Sc3Al (Pm-3m, cubic) was studied in r2SCAN, where its cell volume per atom equals 21.7 Å³/atom.
Within HSE06, quaternary Heusler MnCoNiSn (F-43m) (-1% biaxial strain in the (001) plane) is found to have a lowest Γ-point phonon frequency excluding acoustic modes (imaginary reported as negative) of 185.6 1/cm.
Within HSE06, CsRbLiInH6 (P3m1) (+0.8% biaxial strain in the (0001) plane) is found to have a calculated Eg of 2.57 eV.
Within HSE03, Ti3AlC (Pm-3m) (+2.4% biaxial strain in the (001) plane, other dimensions held) (remark: without LO-TO splitting) is found to have a top zone-centre optical mode of 705 1/cm.
Within PBEsol, FeSi2 (Fm-3m) (+3.6% biaxial strain in the (001) plane, other dimensions held) is found to have a density of states N(E) averaged over approximately EF ± 0.2 eV of 0.921 states/eV per atom, an average Fermi velocity of 3.869 10⁵ m/s, a strain energy of 36.54 meV atom⁻¹ and a mean in-plane normal stress in the tension-positive convention of 11.95 GPa.
Within HSE06, ordered Ga0.2Al0.8N (Immm, orthorhombic) (under uniaxial strain of +3% in the [010] direction, other dimensions fixed) is found to have a calculated Eg of 4.12 eV.
SrYAgS2Se (Cmcm, orthorhombic) was studied in PBEsol, where its hole conductivity effective mass (directional harmonic mean) equals 0.514 m_0.
Experimentally, unstrained Bi2O3 (β, tetragonal, P-421c) has a band gap of 2.58 eV. HP-bismuth oxide (biaxially strained by +1.6% in the (0001) plane) was studied in r²SCAN0+SOC, where its calculated smallest direct gap equals 3.725 eV, its strain energy equals 2.717 meV atom⁻¹ and its mean in-plane normal stress in the tension-positive convention equals 1.633 GPa.
ordered Mg0.75Zn0.25O (Pm-3m, cubic) (-4.5% strain applied along the [111] axis) was studied in r²SCANh, where its calculated Eg equals 4.11 eV.
When unstrained CdAl2S4 (I-4) is measured, the highest zone-centre phonon is 446.9 cm⁻¹ (single crystal, Raman scattering at room temperature). cadmium thioaluminate (CdAl2S4) (P-42m, tetragonal) (same cell size and shape as MgAl2S4) was studied in HSE06 (remark: without LO-TO splitting), where its top zone-centre optical mode equals 489 1/cm.
Within MS-PBEl, Mg2Ni3As (R-3m) is found to have a density of states N(E) averaged over approximately EF ± 0.2 eV of 0.510 states/eV per atom.
Within rigid-ion Morse (force field), rhombohedral alite (tricalcium silicate) (biaxially strained by -3.6% in the (10-10) plane) (remark: without LO-TO splitting) is found to have a top zone-centre optical mode of 1011 1/cm.
Within PET-OMAD-S (machine-learned potential), Y3CuGa2Al3 (P-62m) is found to have a C44 of 74.64 GPa, an isotropic Poisson ratio (VRH) of 0.219, a longitudinal sound velocity vl (polycrystalline) of 5.354 km s⁻¹, a polycrystalline shear wave velocity of 3.212 km s⁻¹ and a Debye temperature from elastic wave velocities of 394.6 K.
Within LAK, LaMnFeSi2 (I-4m2, tetragonal) (remark: doubtful: it includes the strain energy of another functional's geometry) is found to have a formation energy from the elements of -0.44 eV atom⁻¹.
Within r2SCAN, delafossite YCuO2 (R-3m, rhombohedral) is found to have a lowest photon energy hν with α ≥ 10 μm⁻¹ of 3.128 eV, a reflectance at 589 nm of 15.75 %, an index of refraction n for 589 nm light of 2.316, an imaginary refractive index (589 nm) of 0.000, an index of refraction n for 193 nm light of 2.160 and an imaginary refractive index (193 nm) of 0.901.
When unstrained CuSbS2 (Pnma) is measured, the band gap is 1.5 eV (approximate). Within HSE06, chalcostibite copper antimony disulfide (-0.8% strain applied along the [010] axis) is found to have a calculated Eg of 1.74 eV.
K2BaSrSb2 (P-4m2, tetragonal) was studied in PBEsol, where its B0 equals 22 GPa.
Sc2InS (R3m, rhombohedral) was studied in PBEsol, where its calculated Eg equals 0.00 eV.
Within r2SCAN, ordered Mg0.25Zn0.75Se (P-43m, cubic) is found to have a calculated Eg of 2.13 eV.
MnNiPtAl (F-43m) was studied in WC, where its density of states N(E) averaged over approximately EF ± 0.2 eV equals 0.590 states/eV per atom, its average Fermi velocity equals 5.031 10⁵ m/s, its electron spin polarization in an energy window around EF equals -29.79 % and its largest atomic spin magnetic moment equals 3.487 μB.
Within AM05, TaNbAu (P4/nmm) is found to have a cell volume per atom of 17.3 Å³/atom.
In4P3N (R3m) was studied in PET-OMat-S (machine-learned potential), where its formation energy from the elements equals -0.05 eV atom⁻¹.
Within PBEsol, Sn4SSe3 (R-3m) is found to have a lowest Γ-point phonon frequency excluding acoustic modes (imaginary reported as negative) of 33.02 1/cm.
ZnSiSbAs (I212121) was studied in PBEsol, where its hole conductivity effective mass (directional harmonic mean) equals 0.092 m_0, its arithmetic mean of the Voigt and Reuss shear moduli equals 36.66 GPa, its VRH-averaged elastic modulus E equals 92.38 GPa, its highest zone-center phonon frequency of the computed cell equals 360.2 1/cm, its formation energy referenced to the I-42d phases of ZnSiAs2 and ZnSiSb2 equals 31.37 meV atom⁻¹ and its isotropic Poisson ratio (VRH) equals 0.260.